DFT results

r2SCAN+rVV10 run on RbVBr3 (space group C2221) finished: volume = 29.1 Å³/atom; vs experimental value: RbVBr3 (P63/mmc): volume 29.85 Å³/atom (diffraction)
DFT-r2SCAN run on Sr2CaSnSe4 (space group P4/mmm, No. 123) finished: energy of formation = -1.85 eV/atom
DFT-r2SCAN run on TiPtPb (space group F-43m, No. 216) finished: volume = 20.8 Å³/atom
DFT-r2SCAN run on CuAlGeS4 (space group I-4, No. 82) finished: volume = 20.4 Å³/atom